Crystal & Symmetry & Case & measured & Theory & Remark & Result \\
\hline
B$_2$C$_2$O$_7$ & R32, No. 155 & - & - & r2SCAN & - & volume 10.0 Å³ per atom \\
Ho$_2$ZnTiO$_6$ & P2$_1$/m, No. 11 & - & - & r2SCAN & without LO-TO splitting & top optical phonon 720 cm⁻¹ \\
L12 TaRh$_3$ & Pm$\bar{3}$m, No. 221 & - & - & phonons alone in r2SCAN, at 300 K & - & mean free path of electrons at 300 K in r2SCAN 13.9 nm \\
dolomite-type SrSn(BO$_3$)$_2$ & R$\bar{3}$, No. 148 & - & - & HSE06 & - & calculated least direct gap 6.37 eV \\
BaZnGeSe4 & I222 & - & - & r2SCAN & - & volume 29.2 Å³ per atom \\
AgGaSiTe4 & I-4 & - & - & DD-RSH-CAM with spin-orbit coupling & - & calculated excess of the least direct gap over the band gap by DD-RSH-CAM 0.35 eV \\
YRu$_2$B$_2$C & I4/mmm, No. 139 & - & band gap 0 eV (LuNi2B2C type, a metal, no gap) & PBE & - & calculated band gap 0.00 eV \\
Heusler Pd$_2$TiIn & - & - & - & r2SCAN & - & share of sunlight that a flat surface absorbs 46 %; plasmonic quality −ε1/ε2 at 633 nm 0.00; reflectance at 633 nm 45 %; transmittance of daylight through a film 10 nm thick 25 %; contrast of the reflectance between polarisations at 633 nm 0 points; ratio of the second-greatest to the greatest of the three principal plasma energies 1 \\
Na$_2$ZnGaH$_2$ & R3m, No. 160 & - & - & PBEsol, harmonic & - & lowest optical phonon at Γ (negative if imaginary) by PBEsol 134 cm⁻¹; highest phonon at Γ without the LO shift by PBEsol 1327 cm⁻¹; lowest phonon among the waves that double the cell (negative if imaginary) by PBEsol 44 cm⁻¹; most imaginary phonon (negative, or 0 if there is none) by PBEsol 0 cm⁻¹; top of the phonon spectrum by PBEsol 1333 cm⁻¹; mean phonon frequency by PBEsol 351 cm⁻¹ \\
BaGe5 & Imma & - & - & r2SCAN & - & energy of formation -0.19 eV per atom \\
strontium metaborate & Pbcn, No. 60 & - & - & r2SCAN+rVV10 & - & net moment 0.00 μB per atom \\
Y$_2$UO$_6$ & Immm, No. 71 & - & - & r2SCAN+D4 & - & volume 12.4 Å³ per atom \\
AcZn$_3$N$_3$ & R$\bar{3}$, No. 148 & - & - & a calculation of effective masses (r2SCAN on HSE06's structure, without spin-orbit coupling) & - & hole mass in the lightest direction 1.15 mₑ; hole mass in the heaviest direction 2.62 mₑ; holes' distance to the next band at their edge 0.17 eV; electrons' least distance to the next band, among the states near their edge 2.08 eV; holes' least distance to the next band, among the states near their edge 0.00 eV; mean mass of the heavier carrier in r2SCAN 1.42 mₑ \\
MgHfWO$_6$ & P312, No. 149 & - & - & r2SCAN & - & energy of formation -2.95 eV per atom \\
PdCu2 & I4/mmm & - & - & PBEsol & - & density 10.40 g/cm³; states at Fermi level 0.29 per eV per atom \\
NaAs4O6Br & P6/mmm & - & - & r2SCAN+rVV10 & - & calculated band gap 3.61 eV \\
Tl$_2$YSbS$_4$ & P2/m, No. 10 & - & - & PBE & - & mean electron mass 0.26 electron masses \\
K$_3$GeClF$_6$ & P4/mbm, No. 127 & gap: G0W0 & - & the Bethe-Salpeter equation (on r2SCAN's bands) & - & binding energy of the lowest singlet exciton by the Bethe-Salpeter equation 1.303 eV; height of the first bright exciton above the lowest singlet 130 meV; separation of the lowest singlet from the first that isn't dark 130 meV; total oscillator strength of the first bright exciton 0.87 per nm³; best-polarised oscillator strength of the first bright exciton 1.3 per nm³; height of the lowest singlet exciton above the lowest triplet 299.7 meV \\
K$_2$AgSb & Cmcm, No. 63 & - & K2AgSb (C2221): volume 33.97 Å³/atom (diffraction) & HSE06 & - & volume 35.0 Å³ per atom \\
Ca$_2$Pd$_2$H$_5$ & P4/mmm, No. 123 & - & - & r2SCAN+rVV10, from the Fermi surface & - & mean plasma frequency 4.88 eV \\
ThRu3B2 & P6/mmm & - & - & r2SCAN & - & energy of formation -0.55 eV per atom \\
Tl$_2$InBr$_2$Cl & P$\bar{3}$m1, No. 164 & - & - & r2SCAN+rVV10 & without LO-TO splitting & top optical phonon 106 cm⁻¹ \\
Cs$_3$BiSe$_4$ & R3c, No. 161 & temperature: 300 & - & Boltzmann equation in PET-MAD, on a structure that the potential relaxed and DFT didn't & - & share of the lattice thermal conductivity that is tunnelling between modes at 300 K by the Boltzmann equation in a learned potential 42 %; share of the heat-carrying phonons' scattering that is by four-phonon collisions at 300 K by the Boltzmann equation in a learned potential 13 %; free path beyond which half of the heat is carried at 300 K by the Boltzmann equation in a learned potential 2.8 nm \\
Ni3ZnGa2 & P6/mmm & - & - & phonons alone in r2SCAN, at 300 K & - & mean free path of electrons at 300 K in r2SCAN 13.6 nm \\
ScZrZn & I4mm, No. 107 & - & - & r2SCAN & - & volume 20.3 Å³ per atom \\
wolframite-type GaTaO4 & P2/c & - & - & r2SCAN & - & electronic permittivity 4.63; lowest optical vibration at Γ 116 cm⁻¹; highest vibration at Γ, with the longitudinal shift 841 cm⁻¹ \\
BaCd$_2$As$_2$ & P$\bar{3}$m1, No. 164 & - & BaCd2As2 (CaAl2Si2-type trigonal, P-3m1): band gap 0.4 eV (ceramic, four-probe electrical resistivity versus temperature) & HSE06 & - & calculated least direct gap 0.73 eV \\
HCl & P63/m & - & - & r2SCAN+rVV10 & - & field gradient Vzz at Cl 29.66 10²¹ V/m²; asymmetry η of the gradient at Cl 0.12; quadrupole resonance frequency of ³⁵Cl 29.37 MHz; quadrupole coupling of ³⁵Cl 58.60 MHz \\
NaAgF$_4$ & I4/mcm, No. 140 & temperature: 300 & - & r2SCAN & - & share of the heat-carrying phonons' scattering that is by four-phonon collisions at 300 K by the Boltzmann equation in r2SCAN 17 %; free path beyond which half of the heat is carried at 300 K by the Boltzmann equation in r2SCAN 10.4 nm \\
Ba2LaNi & P-3m1 & - & - & r2SCAN & - & net moment 0.04 μB per atom \\
Cd$_2$OBr$_2$ & P3m1, No. 156 & - & - & r2SCAN+rVV10 & - & energy of formation -0.97 eV per atom \\
rocksalt titanium carbide & Fm$\bar{3}$m, No. 225 & - & formation enthalpy -184 kJ/mol, or -0.9535 eV/atom & r2SCAN+rVV10 & - & energy of formation -1.01 eV per atom \\